First-principles data

Task: estimate the G0W0+BSE result for Pb2ZrTiO6 (P4/mmm).
Answer: R(589 nm) 20.30 % and optical constant n at 589 nm 2.640
Measurements on PbZr0.5Ti0.5O3 (alloy, P4mm) find a refractive index of 2.54 (film, ellipsometry at 633 nm).

Q: What does AM05 give for Hg2ZnSeTe2 (P3m1) (at p = 6 GPa)?
A: The R(589 nm) is 35.68 %, the optical constant n at 589 nm is 3.504, the optical constant n at 193 nm is 1.518 and the extinction coefficient k at 193 nm is 2.153.

Q: What does r2SCAN give for Cu2NiAl3 (P4/mmm)?
A: The R(589 nm) is 65.33 %, the extinction coefficient k at 589 nm is 4.281 and the extinction coefficient k at 193 nm is 2.206.

Task: estimate the r²SCAN+D3(BJ) result for LiAsO2 (P4/nmm).
Answer: R(589 nm) 26.56 %, optical constant n at 589 nm 3.006, extinction coefficient k at 589 nm 0.571, optical constant n at 193 nm 1.420 and extinction coefficient k at 193 nm 1.052